r²SCAN+rVV10 gives copper gallium sulfide (Cu2Ga2S5) (space group P63/mmc, No. 194) a density of 4.268 g/cm³, a mean distance to the nearest neighbour of 2.304 Å, a lattice constant a of 3.602 Å, a lattice constant c of 29.57 Å and a mean distance from the Cu site to its 7 nearest neighbours of 2.495 Å.
PBEsol predicts that intermetallic LaDyNi4Ga2 (space group P-6m2, No. 187) has a density of 8.373 g/cm³, a mean distance to the nearest neighbour of 2.510 Å, a lattice constant a of 4.120 Å, a lattice constant c of 9.113 Å and a mean distance from the Dy site to its 14 nearest neighbours of 3.017 Å.
r²SCAN gives RuRh2In3 (space group P4/mmm) a density of 10.93 g/cm³, a mean distance to the nearest neighbour of 2.766 Å, a lattice constant a of 3.214 Å, a lattice constant c of 9.577 Å and a mean distance from the In site to its first shell of neighbours of 2.919 Å.
r²SCAN+D3(BJ) gives CH4Sb2Te (space group P21212, No. 18) (under 0.5 GPa) a density of 3.349 g/cm³, a mean distance to the nearest neighbour of 1.790 Å and a mean distance from the Sb site to its 2 nearest neighbours of 1.725 Å.
HSE06 gives Pb3SeOI2 (space group Cm, No. 8) a density of 6.470 g/cm³, a mean distance to the nearest neighbour of 2.688 Å, a lattice constant a of 14.36 Å, a lattice constant b of 4.138 Å, a lattice constant c of 8.460 Å and a β of the conventional cell of 97.75 °.
r²SCAN+D3(BJ) predicts that SeTe (space group C2/m) has a density of 5.690 g/cm³, a mean distance to the nearest neighbour of 2.582 Å, a lattice constant a of 6.040 Å, a lattice constant b of 8.799 Å, a lattice constant c of 4.804 Å and a β of the conventional cell of 109.2 °.
r²SCAN gives KTlZn2Bi2 (space group P-3m1) a density of 6.814 g/cm³, a mean distance to the nearest neighbour of 3.015 Å, a lattice constant a of 4.661 Å and a mean distance from the Bi site to its 3 nearest neighbours of 2.701 Å.
r²SCAN gives HgPb3S2SeTe (space group I4mm, No. 107) a density of 7.835 g/cm³, a mean distance to the nearest neighbour of 2.800 Å, a lattice constant a of 6.100 Å, a lattice constant c of 24.90 Å and a mean distance from the Hg site to its first shell of neighbours of 2.703 Å.
r²SCAN gives intermetallic AuCd4 (space group I4/m, No. 87) a density of 10.69 g/cm³, a mean distance to the nearest neighbour of 3.021 Å, a lattice constant a of 6.877 Å, a lattice constant c of 4.250 Å and a mean distance from the Cd site to its 12 nearest neighbours of 3.054 Å.
r²SCAN predicts that Zr2C3 (space group Cmcm) has a density of 6.105 g/cm³, a mean distance to the nearest neighbour of 1.950 Å, a lattice constant a of 3.200 Å, a lattice constant b of 22.09 Å, a lattice constant c of 3.363 Å and a mean distance from the C site to its first shell of neighbours of 1.986 Å.
PBEsol predicts that intermetallic ZrRuCoAl (space group F-43m, No. 216) has a density of 8.076 g/cm³, a mean distance to the nearest neighbour of 2.648 Å, a lattice constant a of 6.116 Å and a mean distance from the Co site to its 8 nearest neighbours of 2.648 Å.
HSE06 predicts that Pb3SrTa2Se9 (space group P-3m1) has a density of 6.264 g/cm³, a mean distance to the nearest neighbour of 2.667 Å, a lattice constant a of 7.183 Å, a lattice constant c of 10.57 Å and a mean distance from the Se site to its first shell of neighbours of 2.609 Å.
r²SCAN gives potassium tin arsenide (KSnAs) (space group P63mc, No. 186) a density of 4.066 g/cm³, a mean distance to the nearest neighbour of 2.921 Å, a lattice constant a of 4.142 Å, a lattice constant c of 12.80 Å and a mean distance from the As site to its 3 nearest neighbours of 2.730 Å. When KSnAs (P63mc) is measured, a = 4.102, c = 12.816 Å (diffraction).
r²SCAN predicts that MoPt2Al4 (space group R-3m) has a density of 9.041 g/cm³, a mean distance to the nearest neighbour of 2.543 Å, a lattice constant a of 4.272 Å, a lattice constant c of 20.71 Å and a mean distance from the Mo site to its 14 nearest neighbours of 2.819 Å.
PBEsol gives europium tantalum selenide (EuTaSe4) (space group C2/c, No. 15) a density of 7.273 g/cm³, a mean distance to the nearest neighbour of 2.593 Å, a lattice constant a of 7.953 Å, a lattice constant b of 14.16 Å, a lattice constant c of 6.231 Å and a β of the conventional cell of 122.4 °.
rev-vdW-DF2 predicts that Ge2HfSe2Te2 (space group C2/m, No. 12) has a density of 6.190 g/cm³, a mean distance to the nearest neighbour of 2.650 Å, a lattice constant a of 12.85 Å, a lattice constant b of 3.814 Å, a lattice constant c of 9.257 Å and a β of the conventional cell of 119.4 °.